Simulation summary

Task: estimate the r2SCAN result for thortveitite-type magnesium pyroarsenate.
Answer: ρ 3.971 g/cc, nearest-neighbor distance averaged over all atoms 1.752 Å, unit cell dimension a 6.530 Å, unit cell dimension b 8.537 Å, c 4.783 Å and conventional unit-cell parameter β 103.2 deg
Experimentally, Mg2As2O7 (C2/m) has a density of 4.004 g/cm³ (thortveitite type, X-ray density) and a = 6.567, b = 8.524, c = 4.739 Å (X-ray diffraction, on the paper's own axes).

Q: What does r2SCAN give for Pd2Pt2La4As3P (C2, No. 5) (-2% (001) biaxial strain)?
A: The mean atomic volume is 21.6 Å³/atom.

Task: estimate the HSE06 result for TaCd2N3 (C2/m, No. 12) (+1.6% uniaxial strain parallel to [100]).
Answer: maximum first-shell N–neighbour separation r_max 2.475 Å and strain averaged over the two transverse directions -0.471 %

Task: estimate the r2SCANh result for NaTaF6 (sodium hexafluorotantalate) (P42/mcm, No. 132) (+6.75% [001]/[110] shear strain).
Answer: calculated energy gap 7.95 eV

Q: What does optPBE-vdW give for CuFeAg2P2O8 (P-4, No. 81)?
A: The calculated energy gap is 0.00 eV.

Q: What does PBEsol give for Ca3Y (P4/mmm)?
A: The mean atomic volume is 37.5 Å³/atom.

Q: What does HSE06 give for Cs2MnF6 (cesium hexafluoromanganate(IV)) (P-3m1, No. 164) (+2% (0001) biaxial strain)?
A: The calculated energy gap is 5.44 eV.

Q: What does r2SCAN give for Zn5Be2S7 (R3m, No. 160)?
A: The ρ is 3.726 g/cc, the nearest-neighbor distance averaged over all atoms is 2.240 Å, the unit cell dimension a is 3.704 Å, the c is 64.06 Å and the average nearest-neighbor distance at the 4-coordinate Be site is 2.200 Å.

Q: What does PET-OMAD-S (machine-learned potential) give for β-diniobium carbide (-1% uniaxial strain parallel to [11-20])?
A: The strain-induced change in total energy is 1.020 meV per atom and the uniaxial stress σ (positive in tension) is -2.344 GPa.

Q: What does HSE06 give for Cr2PbSrO8 (I-4m2, No. 119)?
A: The bulk modulus is 61 GPa.

Q: What does MACE-MPA-0+D3(BJ) (machine-learned potential) give for BiCs4PO5 (Cm, No. 8)?
A: The mean atomic volume is 26.1 Å³/atom.

Q: What does mTASK give for GeBr3 (R-3, No. 148) (fixed GeI3 cell) (remark: doubtful)?
A: The mh* (harmonic average over directions) is 3.061 m₀.

Task: estimate the r2SCAN+rVV10+SOC result for Al6Ag2CoRu (P3m1, No. 156) (-1.2% (10-10) biaxial strain).
Answer: near-Fermi-level density of states (DOS, window half-width ≈ 0.2 eV) 0.336 states/eV per atom, strain-induced change in total energy 3.755 meV per atom and average in-plane stress (σxx + σyy)/2 (tensile > 0) -3.192 GPa

Task: estimate the SevenNet-0 (machine-learned potential) result for Au8Mo (I4/mmm, No. 139).
Answer: bulk modulus 141 GPa

Q: What does PET-OMAD-S (machine-learned potential) give for Cs6OSe2 (P-3m1, No. 164) (pressure: 1.5 GPa)?
A: The mean atomic volume is 33.8 Å³/atom.

Q: What does r2SCAN give for CoFe3 (Immm, No. 71) (+4.5% (010) biaxial strain, out-of-plane dimension fixed)?
A: The nearest-neighbor distance averaged over all atoms is 2.493 Å, the min. Fe–1NN distance is 2.492 Å and the maximum first-shell Fe–neighbour separation r_max is 2.624 Å.

Q: What does B3PW91 give for MnLiNaS2 (Cm, No. 8)?
A: The largest on-site spin moment is 4.372 Bohr magnetons.

Q: What does HSE06 give for SnCo4U (F-43m, No. 216) (+0.5% uniaxial strain parallel to [111])?
A: The mean atomic volume is 13.4 Å³/atom.

Q: What does r2SCAN give for CrFrF6 (R-3m, No. 166) (nonmagnetic calculation)?
A: The mean atomic volume is 18.0 Å³/atom.

Task: estimate the PET-OMat-S (machine-learned potential) result for Au2Ta (Immm, No. 71).
Answer: formation energy from the elements -0.07 eV per atom

Q: What does optPBE-vdW give for Co2PdPtNi8 (C2/m) (remark: doubtful: it includes the strain energy of another functional's geometry)?
A: The formation energy from the elements is 0.02 eV per atom.

Q: What does r2SCAN give for UCo5Si3 (P4/mmm) (+0.75% biaxial strain in the (001) plane) (remark: doubtful: the cell isn't fully relaxed)?
A: The net spin moment is 0.46 μ_B/atom.

Task: estimate the r2SCANh result for MnLi2SiSe4 (I-42m, No. 121) (+2.25% (001) biaxial strain).
Answer: largest on-site spin moment 4.509 Bohr magnetons

Task: estimate the GAM result for Ge2MoTe4 (C2/m, No. 12).
Answer: near-Fermi-level density of states (DOS, window half-width ≈ 0.2 eV) 0.437 states/eV per atom